First-principles data

| Formula | Space group | Case | expt. | Method | Result |
|---|---|---|---|---|---|
| 2H-zinc(II) selenide | - | -3% (10$\bar{1}$0) biaxial strain | unstrained ZnSe (P63mc): volume = 22.39 Å³/atom (diffraction) | Stillinger-Weber (force field) | volume per atom 22.0 Å³/atom |
| chalcopyrite copper aluminium diselenide | I$\bar{4}$2d, No. 122 | - | volume = 21.54 Å³/atom (diffraction) | DFT-PBEsol | volume per atom 21.3 Å³/atom |
| TlCs$_{2}$Cl$_{3}$ | Immm, No. 71 | +0.75% (001) biaxial strain | - | DFT-HSE06 | lowest zone-center optical phonon frequency (negative if imaginary) -49.80 1/cm |
| InIrHfMg | F$\bar{4}$3m, No. 216 | - | - | PBEsol+D3(BJ)-ATM | incompressibility 158 GPa |